Task: estimate the vdW-DF2 result for the (110) surface of zincblende InP (F-43m, no. 216) (16.6 Å film).
Answer: electron affinity (EA) 4.32 eV
As measured, the (110) surface of InP (F-43m) has an electron affinity of 4.4 eV ((110) face, derived from the photoelectric threshold).

Task: estimate the PBE+D3(BJ) result for a neutral Mo-site vacancy (next to 3 S and 3 Se) in Mo2SSe3 (P3m1, no. 156) (24-atom cell).
Answer: mean radial shift ⟨Δr⟩ of the defect's first neighbours (negative if inward) -0.031 Å and largest displacement magnitude among host-lattice atoms 0.111 Å

Task: estimate the PBE+rVV10L result for a substitutional Ge impurity at the Ga site (site 2 of 5) in Ga5Al2As7 (Cm, no. 8) (1 in 15) (remark: doubtful: it includes the strain energy of another functional's geometry).
Answer: substitution energy 1.12 eV

Q: What does PBEsol give for the (11-20) surface of Li2CuAlAs2 (R3m) (8.3 Å film)?
A: The surface energy per unit area is 0.55 J m⁻².

Q: What does r2SCAN give for a neutral Pt vacancy in orthorhombic PtSi (Pnma) (32-atom cell)?
A: The electronic DOS in a window of about ±0.4 eV centered on the Fermi energy is 0.229 states/eV per atom.

Task: estimate the PET-OMat-S (machine-learned potential) result for the (110) surface of rocksalt KF (15.0 Å film).
Answer: surface energy per unit area 0.40 J m⁻²

Task: estimate the HSE06@PBE result for a freestanding sheet of 2H-WTe2 (2 layers).
Answer: calculated E_gap 1.34 eV
In experiments on WTe2 (1T'), the band gap is 0.06 eV (monolayer, film, epitaxial, approximate, spin-orbit gap, STS and ARPES).

Q: What does PBEsol give for Sn2GeSi7 (Imm2, no. 44)?
A: The calculated occupied-unoccupied gap is 0.000 eV.

Task: estimate the rev-vdW-DF2 result for a freestanding sheet of Pb3Si2C3 (P3m1, no. 156) (2 layers) (remark: doubtful).
Answer: workfunction 4.14 eV

Task: estimate the LDA result for a neutral K-site vacancy in rocksalt KI (32-atom cell) (remark: doubtful).
Answer: total spin moment per cell 0.000 Bohr magnetons and largest atomic spin magnetic moment 0.000 Bohr magnetons

Task: estimate the SCAN result for a sheet of GaTeCl (Pnnm) (1 layer).
Answer: effective mass of electrons 0.30 m₀

Q: What does RPBE give for the (001) surface of RhSi (P21/c) (10.2 Å film)?
A: The workfunction is 4.48 eV.

Task: estimate the WC result for the (11-20) surface of Pb2SSe (R-3m, no. 166) (6.4 Å film).
Answer: workfunction 4.24 eV

Task: estimate the LDA result for MgAl2O4 spinel.
Answer: unit cell dimension a 8.023 Å, crystal density 3.659 g cm⁻³, average nearest-neighbour interatomic distance 1.907 Å and Mg–neighbour distance averaged over the 4 closest atoms 1.924 Å
In the lab, it shows a = 8.08 Å and a density of 3.59 g/cm³ (spinel, ceramic).

Q: What does PBE give for the (001) surface of ZrSnO4 (I41/amd, no. 141) (5.2 Å film)?
A: The workfunction is 6.15 eV.

Task: estimate the PBE+D3(BJ) result for a substitutional Bi impurity at the Se site (next to 3 W) in TaWS2Se2 (P3m1, no. 156) (1 in 8) (remark: doubtful).
Answer: electronic DOS in a window of about ±0.4 eV centered on the Fermi energy 0.507 states/eV per atom